## Cu(BF4)F (P21/c)
harmonic phonons (r²SCAN+U+rVV10, with PBEsol+U's Born charges) results
minimum Γ-point optical phonon frequency using r2SCAN with a Hubbard U correction (imaginary modes negative): 44 1/cm
r2SCAN+U maximum zone-center phonon frequency without the nonanalytic correction: 1181 1/cm
r2SCAN+U frequency of the lowest cell-doubling zone-boundary phonon (imaginary modes listed as negative): 25 1/cm
r2SCAN+U most negative phonon frequency (0 if no imaginary modes): 0 1/cm
phonon ω$_{max}$ (r2SCAN+U): 1248 1/cm
centroid of the r2SCAN+U phonon DOS: 413 1/cm

## As1 Li1 Ni1 O4 (P4$_1$22, No. 91)
harmonic phonons (r²SCAN+U, with PBEsol+U's Born charges) results
minimum Γ-point optical phonon frequency using r2SCAN with a Hubbard U correction (imaginary modes negative): 140 1/cm
r2SCAN+U maximum zone-center phonon frequency without the nonanalytic correction: 834 1/cm
r2SCAN+U frequency of the lowest cell-doubling zone-boundary phonon (imaginary modes listed as negative): 82 1/cm
r2SCAN+U most negative phonon frequency (0 if no imaginary modes): 0 1/cm
phonon ω$_{max}$ (r2SCAN+U): 879 1/cm
centroid of the r2SCAN+U phonon DOS: 406 1/cm

## CuAl2O4 (I41/amd)
harmonic phonons (r²SCAN+U, with PBEsol+U's Born charges) results
minimum Γ-point optical phonon frequency using r2SCAN with a Hubbard U correction (imaginary modes negative): 43 1/cm
centroid of the r2SCAN+U phonon DOS: 438 1/cm
r2SCAN+U ZPE: 81.4 meV atom⁻¹
phonon ω$_{max}$ (r2SCAN+U): 800 1/cm
harmonic volumetric phonon heat capacity ρc_v at 298 K calculated with r²SCAN+U: 3.05 MJ/(m³·K)

## 2H-barium manganese trioxide (P6$_3$/mmc, No. 194)
harmonic phonons (r²SCAN+U, with PBEsol+U's Born charges) results
minimum Γ-point optical phonon frequency using r2SCAN with a Hubbard U correction (imaginary modes negative): 20 1/cm
r2SCAN+U maximum zone-center phonon frequency without the nonanalytic correction: 668 1/cm
r2SCAN+U frequency of the lowest cell-doubling zone-boundary phonon (imaginary modes listed as negative): -28 1/cm
r2SCAN+U most negative phonon frequency (0 if no imaginary modes): -28 1/cm
phonon ω$_{max}$ (r2SCAN+U): 686 1/cm
experiment: highest zone-centre phonon 663 cm⁻¹ (powder, 300 K, IR reflectivity)

## V2O5 (P21/c)
r²SCAN+U, harmonic results
minimum Γ-point optical phonon frequency using r2SCAN with a Hubbard U correction (imaginary modes negative): 61 1/cm
r2SCAN+U maximum zone-center phonon frequency without the nonanalytic correction: 1080 1/cm
r2SCAN+U frequency of the lowest cell-doubling zone-boundary phonon (imaginary modes listed as negative): 45 1/cm
r2SCAN+U most negative phonon frequency (0 if no imaginary modes): 0 1/cm
phonon ω$_{max}$ (r2SCAN+U): 1086 1/cm
centroid of the r2SCAN+U phonon DOS: 413 1/cm
experiment: V2O5 (Pmmn): highest zone-centre phonon 992 cm⁻¹ (Raman spectroscopy)

## sodium cuprate(III) (Pnma, No. 62)
r²SCAN+U, harmonic results
minimum Γ-point optical phonon frequency using r2SCAN with a Hubbard U correction (imaginary modes negative): 32 1/cm
r2SCAN+U maximum zone-center phonon frequency without the nonanalytic correction: 698 1/cm
r2SCAN+U frequency of the lowest cell-doubling zone-boundary phonon (imaginary modes listed as negative): 18 1/cm
r2SCAN+U most negative phonon frequency (0 if no imaginary modes): 0 1/cm
phonon ω$_{max}$ (r2SCAN+U): 714 1/cm
centroid of the r2SCAN+U phonon DOS: 342 1/cm

## Cu2MgO4 (I41/a), element: Mg
r²SCAN+U, harmonic results
minimum Γ-point optical phonon frequency using r2SCAN with a Hubbard U correction (imaginary modes negative): 136 1/cm
r2SCAN+U maximum zone-center phonon frequency without the nonanalytic correction: 702 1/cm
r2SCAN+U frequency of the lowest cell-doubling zone-boundary phonon (imaginary modes listed as negative): 77 1/cm
r2SCAN+U most negative phonon frequency (0 if no imaginary modes): 0 1/cm
phonon ω$_{max}$ (r2SCAN+U): 711 1/cm
centroid of the r2SCAN+U phonon DOS: 383 1/cm

## copper silicofluoride (P-1, No. 2)
harmonic phonons (r²SCAN+U, with PBEsol+U's Born charges) results
minimum Γ-point optical phonon frequency using r2SCAN with a Hubbard U correction (imaginary modes negative): 117 1/cm
r2SCAN+U maximum zone-center phonon frequency without the nonanalytic correction: 739 1/cm
r2SCAN+U frequency of the lowest cell-doubling zone-boundary phonon (imaginary modes listed as negative): 68 1/cm
r2SCAN+U most negative phonon frequency (0 if no imaginary modes): 0 1/cm
phonon ω$_{max}$ (r2SCAN+U): 872 1/cm
centroid of the r2SCAN+U phonon DOS: 370 1/cm

## kusachiite (bismuth cuprate)
harmonic phonons (r²SCAN+U, with PBEsol+U's Born charges) results
minimum Γ-point optical phonon frequency using r2SCAN with a Hubbard U correction (imaginary modes negative): 40 1/cm
centroid of the r2SCAN+U phonon DOS: 286 1/cm
r2SCAN+U ZPE: 53.2 meV atom⁻¹
phonon ω$_{max}$ (r2SCAN+U): 594 1/cm
harmonic volumetric phonon heat capacity ρc_v at 298 K calculated with r²SCAN+U: 2.27 MJ/(m³·K)

## CuNi3O4 (I4/mcm)
harmonic phonons (r²SCAN+U, with PBEsol+U's Born charges) results
minimum Γ-point optical phonon frequency using r2SCAN with a Hubbard U correction (imaginary modes negative): 158 1/cm
r2SCAN+U maximum zone-center phonon frequency without the nonanalytic correction: 555 1/cm
r2SCAN+U frequency of the lowest cell-doubling zone-boundary phonon (imaginary modes listed as negative): 115 1/cm
r2SCAN+U most negative phonon frequency (0 if no imaginary modes): 0 1/cm
phonon ω$_{max}$ (r2SCAN+U): 583 1/cm
centroid of the r2SCAN+U phonon DOS: 316 1/cm

## O4 Ti3 (Pnma, No. 62)
r²SCAN+U, harmonic results
minimum Γ-point optical phonon frequency using r2SCAN with a Hubbard U correction (imaginary modes negative): 129 1/cm
r2SCAN+U maximum zone-center phonon frequency without the nonanalytic correction: 633 1/cm
r2SCAN+U frequency of the lowest cell-doubling zone-boundary phonon (imaginary modes listed as negative): 78 1/cm
r2SCAN+U most negative phonon frequency (0 if no imaginary modes): 0 1/cm
phonon ω$_{max}$ (r2SCAN+U): 637 1/cm
centroid of the r2SCAN+U phonon DOS: 392 1/cm

## Na3CaFe2(PO4)3 (C2/c)
harmonic phonons (r²SCAN+U, with PBEsol+U's Born charges) results
minimum Γ-point optical phonon frequency using r2SCAN with a Hubbard U correction (imaginary modes negative): 69 1/cm
r2SCAN+U maximum zone-center phonon frequency without the nonanalytic correction: 1144 1/cm
r2SCAN+U frequency of the lowest cell-doubling zone-boundary phonon (imaginary modes listed as negative): 42 1/cm
r2SCAN+U most negative phonon frequency (0 if no imaginary modes): 0 1/cm
phonon ω$_{max}$ (r2SCAN+U): 1185 1/cm
centroid of the r2SCAN+U phonon DOS: 420 1/cm

## 3R-copper aluminum dioxide, element: Cu
r²SCAN+U, harmonic results
minimum Γ-point optical phonon frequency using r2SCAN with a Hubbard U correction (imaginary modes negative): 148 1/cm
r2SCAN+U maximum zone-center phonon frequency without the nonanalytic correction: 768 1/cm
r2SCAN+U frequency of the lowest cell-doubling zone-boundary phonon (imaginary modes listed as negative): 71 1/cm
r2SCAN+U most negative phonon frequency (0 if no imaginary modes): 0 1/cm
phonon ω$_{max}$ (r2SCAN+U): 880 1/cm
centroid of the r2SCAN+U phonon DOS: 418 1/cm
experiment: highest zone-centre phonon 767 cm⁻¹ (delafossite, powder, Raman spectroscopy)

## Co2AuO4H (R-3m)
r²SCAN+U, harmonic results
minimum Γ-point optical phonon frequency using r2SCAN with a Hubbard U correction (imaginary modes negative): 59 1/cm
r2SCAN+U maximum zone-center phonon frequency without the nonanalytic correction: 1354 1/cm
r2SCAN+U frequency of the lowest cell-doubling zone-boundary phonon (imaginary modes listed as negative): -717 1/cm
r2SCAN+U most negative phonon frequency (0 if no imaginary modes): -744 1/cm
phonon ω$_{max}$ (r2SCAN+U): 1837 1/cm

## Nd3 Ni2 O9 Ta1 (P2$_1$/c, No. 14)
harmonic phonons (r²SCAN+U, with PBEsol+U's Born charges) results
minimum Γ-point optical phonon frequency using r2SCAN with a Hubbard U correction (imaginary modes negative): 61 1/cm
r2SCAN+U maximum zone-center phonon frequency without the nonanalytic correction: 774 1/cm
r2SCAN+U frequency of the lowest cell-doubling zone-boundary phonon (imaginary modes listed as negative): 36 1/cm
r2SCAN+U most negative phonon frequency (0 if no imaginary modes): 0 1/cm
phonon ω$_{max}$ (r2SCAN+U): 774 1/cm
centroid of the r2SCAN+U phonon DOS: 320 1/cm

## Rb6MnInO6 (P21)
harmonic phonons (r²SCAN+U, with PBEsol+U's Born charges) results
minimum Γ-point optical phonon frequency using r2SCAN with a Hubbard U correction (imaginary modes negative): 33 1/cm
r2SCAN+U maximum zone-center phonon frequency without the nonanalytic correction: 610 1/cm
r2SCAN+U frequency of the lowest cell-doubling zone-boundary phonon (imaginary modes listed as negative): 21 1/cm
r2SCAN+U most negative phonon frequency (0 if no imaginary modes): 0 1/cm
phonon ω$_{max}$ (r2SCAN+U): 619 1/cm
centroid of the r2SCAN+U phonon DOS: 203 1/cm